TaNbS4, sheet | PBE | electronic DOS in a window of about ±0.2 eV centered on the Fermi energy 0.756 states/eV per atom
Ga4TeSeS2 (#42) | r²SCAN | largest S–ligand distance in the first coordination shell 2.305 Å
InGaAlP3 (#156) | LAK (remark: doubtful) | electron band mass 0.18 m0
InGaAlN3 (#9) | r²SCAN (remark: doubtful: it includes the strain energy of another functional's geometry) | ΔE relative to the Cm ordered structure (71% unlike pairs) -0.882 meV/atom
CuAlAsCl (#160) | PBE+D3 | ΔEf -0.30 eV/atom
BiCo7O12 (#204) | PBE+U | cell volume per atom 9.3 Å³ per atom
RuCoPt2Si8 (#10), at 2.5 GPa | WC | electronic DOS in a window of about ±0.4 eV centered on the Fermi energy 0.284 states/eV per atom
MoSSe (#156) | LDA (remark: without LO-TO splitting) | maximum zone-center phonon frequency (no LO-TO splitting) 394 cm^-1; vs experimental value: MoSSe (Janus 2H-type monolayer, P3m1): highest zone-centre phonon = 444 cm⁻¹ (monolayer, 10 K, Raman)